First-principles data

Within GGA-PBEsol, LuO2 (C2/m, monoclinic) (remark: without LO-TO splitting) is found to have a highest Γ-point phonon frequency of 894 1/cm.
In5PAs4 (R3m, rhombohedral) was studied in PET-OMAD-S+D3(BJ) (machine-learned potential) (remark: without LO-TO splitting), where its highest Γ-point phonon frequency equals 322 1/cm.
Within PET-OMAD-S (machine-learned potential), WRuSiGe3 (Cm) (remark: without LO-TO splitting) is found to have a highest Γ-point phonon frequency of 343 1/cm.
CuIrZr (Cmcm, orthorhombic) (under 15 GPa) was studied in r²SCAN (remark: without LO-TO splitting), where its highest Γ-point phonon frequency equals 263 1/cm.
GaLi2BS4 (I-4, tetragonal) was studied in PET-OMat-S (machine-learned potential) (remark: without LO-TO splitting), where its highest Γ-point phonon frequency equals 616 1/cm.
Within r²SCAN, HfBaSb2O8 (P-3m1, trigonal) (remark: without LO-TO splitting) is found to have a highest Γ-point phonon frequency of 935 1/cm.
Cu3Pt2 (R-3m, rhombohedral) was studied in EAM (force field) (remark: without LO-TO splitting), where its highest Γ-point phonon frequency equals 253 1/cm.
InNiIrSc (F-43m, cubic) was studied in DFT-LDA (remark: without LO-TO splitting), where its highest Γ-point phonon frequency equals 251 1/cm.
Within GGA-PBEsol, RbCrF6 (R-3) (remark: without LO-TO splitting) is found to have a highest Γ-point phonon frequency of 653 1/cm.
Within r²SCAN+D3(BJ), Br2ICl (C2/m, monoclinic) ((001) in-plane biaxial strain of +3%) (remark: doubtful: it relaxed to a cell whose proportions differ from the given one's by over 8%; without LO-TO splitting) is found to have a highest Γ-point phonon frequency of 262 1/cm.
SnGe6C (P3m1, trigonal) (+0.75% [0001] uniaxial strain) was studied in r²SCAN (remark: without LO-TO splitting), where its highest Γ-point phonon frequency equals 588 1/cm.
Experiment gives unstrained LaCuO2 (3-layer polytype, R-3m) a highest zone-centre phonon of 652 cm⁻¹ (powder, Raman). LaCuO2 (P63/mmc) (+1% biaxial strain in the (0001) plane) was studied in r²SCAN (remark: without LO-TO splitting), where its highest Γ-point phonon frequency equals 714 1/cm.
SnGaKSeS3 (P1, triclinic) was studied in HSE (remark: without LO-TO splitting), where its highest Γ-point phonon frequency equals 371 1/cm.
Measurements on unstrained SiS2 (bulk chain structure of edge-sharing tetrahedra, Ibam) find a highest zone-centre phonon of 630 cm⁻¹ (Raman). CdI2-type SiS2 (P-3m1) (+3% biaxial strain in the (0001) plane) was studied in rVV10 (remark: without LO-TO splitting), where its highest Γ-point phonon frequency equals 510 1/cm.
Cd3MgS3Se (P3m1, trigonal) ((0001) in-plane biaxial strain of +1.2%) was studied in r²SCAN (remark: without LO-TO splitting), where its highest Γ-point phonon frequency equals 317 1/cm.
CdHgTe2 (R3m) was studied in DFT-LDA (remark: without LO-TO splitting), where its highest Γ-point phonon frequency equals 165 1/cm.
In2MgGeN4 (I-42m, tetragonal) was studied in PET-OMAD-S (machine-learned potential) (remark: without LO-TO splitting), where its highest Γ-point phonon frequency equals 667 1/cm.
In4N2PAs (I-4, tetragonal) was studied in GGA-PBEsol (remark: without LO-TO splitting), where its highest Γ-point phonon frequency equals 502 1/cm.
Within SevenNet-0 (machine-learned potential), K2Rb3CsAs2 (P3m1, trigonal) (+2% [0001] uniaxial strain, lateral dimensions fixed) (remark: without LO-TO splitting) is found to have a highest Γ-point phonon frequency of 93 1/cm.
As measured, unstrained SrO (Fm-3m) has a highest zone-centre phonon of 224.2 cm⁻¹ (TO mode). Within N12, rock-salt SrO (Fm-3m) (+2.4% shear strain between [001] and [110]) (remark: without LO-TO splitting) is found to have a highest Γ-point phonon frequency of 201 1/cm.
titanium disulphide (P63mc, hexagonal) ((0001) in-plane biaxial strain of +2.4%) was studied in DFT-LDA (remark: without LO-TO splitting), where its highest Γ-point phonon frequency equals 382 1/cm.
Within MACE-MPA-0 (machine-learned potential), TiRhCuGa (F-43m) (remark: without LO-TO splitting) is found to have a highest Γ-point phonon frequency of 207 1/cm.
Within HSE, Sc2IrNi3 (R-3m) (remark: without LO-TO splitting) is found to have a highest Γ-point phonon frequency of 331 1/cm.
Within PET-OMat-S (machine-learned potential), CuLa2SbS5 (Ima2, orthorhombic) (remark: without LO-TO splitting) is found to have a highest Γ-point phonon frequency of 339 1/cm.